Calculated properties

1. cubic lead fluoride: BLYP mean atomic volume 19 Å^3/atom [lab value: volume = 18.02 Å³/atom (diffraction)]
2. Al4PAs3 (space group Pmm2), +2.25% biaxial strain in the (001) plane: DFT (r2SCAN) mean atomic volume 23 Å^3/atom
3. VCuO2S (space group P4/mmm): DFT (PBE) mean atomic volume 13 Å^3/atom
4. AgAlO2 (silver aluminate) (space group P3m1): MACE-MPA-0 (machine-learned potential) mean atomic volume 13 Å^3/atom [lab value: AgAlO2 (P63/mmc): volume = 11.09 Å³/atom (diffraction)]